DFT results

crystal & symmetry & expt. & theory & result \\
\hline
Sr$_2$EuTeO$_6$ & P2$_1$/c, monoclinic & - & r²SCAN & net magnetic moment μ 0.70 μB/atom \\
Sc$_4$Bi$_2$PSe & P2/m, monoclinic & - & r²SCAN & avg. Im ε$_{inter}$ for λ from 800 to 2500 nm 11 \\
Y$_2$CoRu$_3$Si$_4$ & P-4m2, tetragonal & - & r²SCAN & color coordinate L* 74; redness (a*) -3; b* (CIELAB color) 4; C* (CIELAB color) 5 \\
Zr2NiPt & Amm2 & - & r²SCAN & ⟨q$_{Bader}$⟩(Zr) 1.63 e; ⟨q$_{Bader}$⟩(Ni) -1.26 e; ⟨q$_{Bader}$⟩(Pt) -2.00 e \\
Rb6AgCl5 & C2/m & - & r2SCAN+rVV10 & atomic volume 36.5 Å^3/atom \\
NaHg$_2$OsO$_4$ & I-4m2, tetragonal & - & HSE & calculated band gap 1.44 eV \\
Y$_2$Ir$_3$Si$_4$ & Cmce, orthorhombic & - & r²SCAN & color coordinate L* 72; redness (a*) 1; b* (CIELAB color) 4; C* (CIELAB color) 4 \\
La$_2$CoAl$_4$Ge$_2$ & I4/mmm, tetragonal & - & r²SCAN & n(La 5d) per atom summed over filled states 2.3; lanthanum 5d band centre (filled states only, Fermi level at zero) -2.53 eV; n(La 4f) per atom summed over filled states 0.2; lanthanum 4f band centre (filled states only, Fermi level at zero) -1.81 eV; n(Co 3d) per atom summed over filled states 8.1; cobalt 3d band centre (filled states only, Fermi level at zero) -1.84 eV \\
TiTa$_3$W$_4$ & Immm, orthorhombic & - & r²SCAN & interband contribution to ε$_2$ at 0.5 eV 91; interband contribution to ε$_2$ at 0.75 eV 39; interband contribution to ε$_2$ at 1 eV 29; interband contribution to ε$_2$ at 1.25 eV 21; interband contribution to ε$_2$ at 1.5 eV 18; interband contribution to ε$_2$ at 2 eV 21 \\
Ag$_3$Au$_2$In$_2$ & C2/m, monoclinic & - & r²SCAN & minimum Ag–Ag interatomic distance 2.86 Å; d$_{NN}$(Ag–In) 2.91 Å; d$_{NN}$(Au–In) 2.93 Å \\
Sr$_2$MgS$_3$ & Pnma, orthorhombic & - & r²SCAN & second-order elastic constant C$_{11}$ 71.3 GPa; second-order elastic constant C$_{12}$ 42.1 GPa; second-order elastic constant C$_{13}$ 32.7 GPa; second-order elastic constant C$_{22}$ 97.6 GPa; second-order elastic constant C$_{23}$ 29.5 GPa; second-order elastic constant C$_{33}$ 77.0 GPa \\
GaSiTe$_3$ & C2/m, monoclinic & - & r2SCAN+rVV10 shifted to the HSE06 gap & calculated excess of the optical onset over the energy gap 0.82 eV; direct optical absorption onset E$_{onset}$ at 10 μm⁻¹ 1.97 eV; 589 nm absorption coefficient due to k-conserving transitions 11 per μm; limiting efficiency of a 0.5-micrometre-thick solar cell based on the direct absorption spectrum 11.4 % \\
ZnTl2GeS4 & I-42m & - & r2SCAN+rVV10 & atomic volume 23.3 Å^3/atom \\
Ca$_3$Pd$_7$Ga$_2$ & R-3m, rhombohedral & - & r²SCAN & interband contribution to ε$_2$ at 3 eV 9.1; interband contribution to ε$_2$ at 5 eV 5.1 \\
Y$_3$Mg$_3$RhGa$_2$ & P-62m, hexagonal & - & r²SCAN & plasma frequency 3.43 eV; Fermi-surface rms average of v$_F$ 3.76 ×10⁵ m/s; resistivity–mean free path product (ρλ) 16.9 ×10⁻¹⁶ Ω m²; smallest principal plasma frequency 3.10 eV; plasma frequency along the direction where it is highest 4.00 eV; ρ × λ (best axis) 12.0 ×10⁻¹⁶ Ω m² \\
RbCu3O2 & P-3m1 & - & r²SCAN & atomic volume 19.4 Å^3/atom \\
Ba5Ta2O9Cl2 & P63/mmc & - & r2SCAN shifted to the HSE06 gap & long-wavelength refractive index 1.82; high-frequency relative permittivity 3.31; refractive index at 589 nm 1.85; long-wavelength refractive-index anisotropy 0.010; birefringence at 589 nm 0.013; Abbe number (ν$_d$) 39 \\
Rb$_2$ZnO$_2$ & P2$_1$/c, monoclinic & - & r²SCAN & m*$_{DOS}$ (electrons) 0.41 m0; effective conduction band density of states (300 K) 6.6e+18 cm^-3; spacing of the two lowest CBs 0.83 eV; effective mass (holes) 18 m0; hole DOS mass m$_{dh}$ 11 m0; valence-band effective DOS at room temperature 8.7e+20 cm^-3 \\
LaPd$_6$Au$_5$ & Immm, orthorhombic & - & r²SCAN & color coordinate L* 78; redness (a*) 2; b* (CIELAB color) 0.00; C* (CIELAB color) 2 \\
Au$_4$Zn$_3$ & Im-3m, cubic & - & r²SCAN & optical reflectivity R at 450 nm 79 %; optical reflectivity R at 550 nm 87 %; optical reflectivity R at 633 nm 87 %; optical reflectivity R at 650 nm 86 % \\
K$_2$YbBe$_2$F$_8$ & R-3m, rhombohedral & - & r²SCAN & electron band mass 0.56 m0 \\
Rb$_2$Mg$_2$BiAs & P4mm, tetragonal & - & r2SCAN+rVV10 & electron mass m* in the basal (ab) plane 0.13 m0; m$_e$*[001] 0.15 m0 \\
Ba$_3$Ir$_4$Ge$_4$ & I-43m, cubic & - & r²SCAN & ⟨q$_{Bader}$⟩(Ba) 1.22 e; ⟨q$_{Bader}$⟩(Ir) -0.92 e; ⟨q$_{Bader}$⟩(Ge) 0.00 e \\
Y$_3$NbO$_7$ & P-1, triclinic & - & r²SCAN & second-order elastic constant C$_{44}$ 81.4 GPa; second-order elastic constant C$_{55}$ 92.4 GPa; second-order elastic constant C$_{66}$ 90.8 GPa; second-order elastic constant C$_{14}$ 5.3 GPa; second-order elastic constant C$_{15}$ -4.3 GPa; second-order elastic constant C$_{16}$ 1.8 GPa \\
RuAl$_2$ & Fddd, orthorhombic & - & r²SCAN & second-order elastic constant C$_{44}$ 76.9 GPa; second-order elastic constant C$_{55}$ 126 GPa; second-order elastic constant C$_{66}$ 105 GPa \\
U$_4$Ni$_{11}$Ga$_{20}$ & C2/m, monoclinic & - & r²SCAN & U 6d partial density of states at the Fermi level per eV per U atom 0.33; U 5f partial density of states at the Fermi level per eV per U atom 1.61; Ni 3d partial density of states at the Fermi level per eV per Ni atom 0.38; Ga 4s partial density of states at the Fermi level per eV per Ga atom 0.026; Ga 4p partial density of states at the Fermi level per eV per Ga atom 0.17 \\
LaIrGa & P6$_3$/mmc, hexagonal & - & r²SCAN & d$_{NN}$(Ir–Ga) 2.50 Å; d$_{NN}$(La–Ir) 3.24 Å \\
Ba$_2$SnTe$_5$ & Pnma, orthorhombic & - & HSE & calculated smallest direct gap 0.20 eV; calculated electronic band gap E$_g$ with SOC included 0.19 eV; calculated smallest same-k valence-to-conduction gap with SOC 0.19 eV \\
ZrRh & Cmcm, orthorhombic & ZrRh (Pm-3m): volume 17.89 Å³/atom (diffraction) & r²SCAN & atomic volume 18.0 Å^3/atom \\
KSc(SeO4)2 & C2/m & - & r²SCAN & electron effective mass along b 0.72 m0; electron effective mass along a 1.2 m0 \\
FrLuTe$_4$ & P4/nbm, tetragonal & - & r2SCAN+rVV10 & average atomic basin volume of francium from Bader analysis 45.5 Å³; average atomic basin volume of lutetium from Bader analysis 15.8 Å³; average atomic basin volume of tellurium from Bader analysis 38.9 Å³ \\
C$_{26}$H$_{30}$O$_{19}$ & C2, monoclinic & - & r2SCAN+rVV10 & m*$_{DOS}$ (electrons) 11 m0; effective conduction band density of states (300 K) 8.7e+20 cm^-3; spacing of the two lowest CBs 0.22 eV; effective mass (holes) 20 m0; hole DOS mass m$_{dh}$ 13 m0; valence-band effective DOS at room temperature 1.1e+21 cm^-3 \\